Crystal	Space group	Case	Method	Remark	Result	measured
HfTiCu	I4mm	-	r²SCAN	-	resistivity from phonons at 300 K (in the basal plane) 29.61 μΩ cm; resistivity from phonons at 300 K (along c) 47.13 μΩ cm; electron-phonon coupling constant λ 0.332; electrons' mean free path at 300 K 6.477 nm	-
TaWIr₆	P4/mmm	-	mBEEF	-	density of states within about 0.2 eV of the Fermi level 0.380 states/eV per atom	-
infinite-layer SrCuO₂	-	-	PBEsol	-	phonon-limited resistivity at 300 K 9.9 μΩ cm	-
Ni₂As₂O₇	C2/m	under an applied pressure of 15 GPa	LDA	-	net moment 0.36 μB/atom	-
ottemannite (Sn₂S₃)	-	+1.5% [010] uniaxial strain	PBEsol	-	energy relative to the unstrained cell 1.124 meV/atom; uniaxial stress, positive in tension 1.047 GPa	-
ordered In₀.₂₅Al₀.₇₅As	I-42m	at the lattice parameters of InAl₃P₄	r²SCAN	-	mean distance to the nearest neighbour 2.390 Å; mean distance from the As site to its 4 nearest neighbours 2.415 Å	-
W2MoC2Si	Amm2	-	HSEsol+SOC	-	computed band gap 0.00 eV	-
L12 CrNi₃	-	-2% [001] uniaxial strain	r²SCAN	-	lowest optical phonon at the zone centre (negative if imaginary) 211.7 cm⁻¹	-
MgAg₄P₂	P4₂/mnm	-	PET-OMAD-S (machine-learned potential)	-	elastic constant C44 20.77 GPa; Poisson's ratio (Hill average) 0.372; longitudinal speed of sound in a polycrystal 4.122 km/s; transverse speed of sound in a polycrystal 1.861 km/s; elastic Debye temperature 239.2 K	-
CsCl-type CsI	-	under an applied pressure of 0.5 GPa	PET-OMAD-S (machine-learned potential)	-	volume 43.9 Å³/atom	CsI (Pm-3m) at ambient pressure: volume 47.62 Å³/atom (diffraction)
CdPbSnSe2Te	Imm2	-	HSE06	doubtful: the cell and its end members may not have kept one structure	energy of mixing from Pb2SnSe2Te and Cd2SnSe2Te in the Immm structure 5.317 meV/atom	-
RbLaF₄	P4/mmm	-	PET-MAD-S 1.6 (machine-learned potential)	-	shear modulus (Hill average) 28.15 GPa; Young's modulus (Hill average) 72.69 GPa; elastic constant C11 117.8 GPa; elastic constant C12 38.18 GPa; elastic constant C13 33.31 GPa; elastic constant C33 84.45 GPa	-
Y₃PdAg₂	P4/mmm	-	BEEF-vdW	-	volume 23.7 Å³/atom	-
RbAgCdTe₂	I-4m2	-	r²SCAN	without LO-TO splitting	top optical phonon 141 cm-1	-
MgSnO3	Cmcm	-	r²SCAN	-	mean electronic relative permittivity 3.800; long-wavelength refractive index (mean over directions) 1.950	-
GaAl₂P₃	Immm	-	HSE03	without LO-TO splitting	top optical phonon 298 cm-1	-
xenotime YPO₄	I4₁/amd	-	r2SCAN+rVV10	-	volume 11.9 Å³/atom	volume 11.94 Å³/atom (diffraction)
HfTa₂WC₄	Pmm2	-	PET-OMAD-S (machine-learned potential)	without LO-TO splitting	top optical phonon 694 cm-1	-
KLaTi₂O₆	C2/m	-	r2SCAN+D3(BJ)	-	mean electronic relative permittivity 3.489; long-wavelength refractive index (mean over directions) 1.868	-
SrAs₂O₆	P-31m	at the lattice parameters of HgAs₂O₆	HSE06@PBE	-	computed band gap 5.47 eV	-
K₂ScBiTe₄	P2/m	-	DD-r2SCANH	-	computed band gap 2.37 eV	-
Ba₃Cu₂O₅	Immm	-	PBEsol	-	lowest optical phonon at the zone centre (negative if imaginary) 69.35 cm⁻¹	-
LaAuInGe2	I-4m2	on the lattice of LaAuAgGe2	PBEsol	-	resistivity times mean free path, ρλ (along c) 7.077 10⁻¹⁶ Ω m²	-
CaRh₃GaGe	P-6m2	-	PBEsol	-	volume 16.8 Å³/atom	-